Simulation summary

Crystal	Space group	System	Method	Remark	Result	expt.
CrBaF$_6$	No. 225	lattice parameters set to SrCrF$_6$ values	LDA	-	total magnetic moment per atom 0.2 μB/atom	-
GeBi$_2$Te$_4$	No. 166	-3.6% uniaxial deformation along [11$\bar{2}$0]	LDA	-	E(ε) − E(0) 8.461 meV/atom; stress along the uniaxial loading direction (positive for tension) -2.447 GPa	-
SnSi$_8$C	No. 160	-	rVV10	doubtful: it includes the strain energy of another functional's geometry	heat of formation 0.3 eV/atom	-
potassium monouranate (K$_2$UO$_4$)	No. 139	+1% biaxial strain parallel to (100)	AK13	-	direction-averaged optical dielectric constant 3.487; isotropically averaged refractive index n(λ → ∞) 1.867	-
RhFeBaO$_6$	No. 149	under 4.5 GPa pressure	LDA	-	total magnetic moment per atom 0.1 μB/atom	-
TaNbGe	No. 139	-	MACE-MPA-0 (machine-learned potential)	-	elastic stiffness c11 193.5 GPa; elastic stiffness c12 204.5 GPa; elastic stiffness c13 136.7 GPa; elastic stiffness c33 373.0 GPa; elastic stiffness c44 51.55 GPa	-
NbLuSr$_2$O$_6$	No. 12	-	HSE06	-	heat of formation -3.3 eV/atom	-
Fe$_5$ZrNb$_4$	No. 123	under 6 GPa pressure	r2SCAN	-	lattice parameter a 3.061 angstrom; mass density 8.536 g cm⁻³; average nearest-neighbor distance 2.635 angstrom; mean Nb-site bond distance (CN = 8) 2.635 angstrom	-
GaIn$_2$Sb$_3$	No. 12	ordered Immm structure	HSE06	-	N(E) within ~0.4 eV of E$_F$ 0.510 states/eV per atom	-
FeCo2Ga	P4/mmm	-	LDA	-	total magnetic moment per atom 1.2 μB/atom	FeCo2Ga (Fm-3m): saturation moment per atom 1.292 μB
NiFeAs	No. 189	-	rSCAN	-	calculated bandgap 0.0 eV	-
NiCo$_6$Fe$_2$Sc$_3$	No. 166	-	PBEsol+DMFT	-	largest persistent d-electron local moment in the paramagnet 1.578 μB; largest instantaneous d-shell moment m$_{inst}$ 2.252 μB; quasiparticle mass enhancement 1/Z 2.365	-